First-principles data

Task: estimate the r2SCAN meta-GGA result for the (100) surface of Hf5RhSb2 (space group I4/mcm) (10.9 Å film).
Answer: surface energy per unit area 1.33 J m-2

Q: What does r2SCAN meta-GGA give for the neutral Rh vacancy (VRh) in tetragonal Pd₄Rh₂La₂B (space group No. 123) (36-atom host supercell, chemical potentials taken from the elemental phases) (remark: doubtful)?
A: The energy of formation is 1.54 eV.

Task: estimate the TASK result for Nb substituting for Ge in Cu2ZnGeTe4 (space group I-42m) (1 in 5).
Answer: net spin magnetization integrated over the cell 1 μB and largest atomic spin magnetic moment 1.077 μB

Experimentally, FeAsO4 (P21/c) has an ordered moment of 4.01 μB (for Fe, 4.2 K, time-of-flight neutron powder diffraction).
Task: estimate the HSE06 hybrid DFT result for triclinic FeAsO₄ (space group No. 2).
Answer: theoretical maximum gap around the Fermi energy 4.148 eV, theoretical energy of the lowest unoccupied state relative to the highest occupied state 4.148 eV and largest atomic spin magnetic moment 4.076 μB

Q: What does DFT (PBEsol) give for a Pd atom occupying a Co lattice site (PdCo) in cubic Al₃Co₂Si (space group No. 227) (1/8 substitution)?
A: The ΔE_sub is 0.57 eV.

Q: What does MACE-MPA-0 (machine-learned potential) give for trigonal Pt₃SnTe₈ (space group No. 164)?
A: The C44 is 26.98 GPa, the highest Gamma-point phonon wavenumber of the calculated cell is 153.6 cm-1, the ΔH_mix relative to PtTe₂ (P3̄m1) and SnTe₂ (P3̄m1) is 7.241 meV atom⁻¹, the VRH Poisson's ratio is 0.295, the v_L (polycrystal) is 3.123 km s⁻¹ and the transverse sound velocity v_t of the polycrystalline aggregate is 1.684 km s⁻¹.

Q: What does HSE06 hybrid DFT give for Hf2MnCo3 (space group R-3m)?
A: The electronic density of states near the Fermi level (within about 0.4 eV) is 0.411 states/eV per atom, the DOS spin polarization near E_F is -4.51 % and the largest atomic spin magnetic moment is 3.263 μB.

Q: What does DFT (PBEsol) give for a neutral Ir antisite on the Nb site (IrNb) (site 1 of 2) in monoclinic AlIrMo₄Nb₂ (space group No. 6) (32-atom host supercell, chemical potentials taken from the elemental phases)?
A: The energy of formation is -0.18 eV.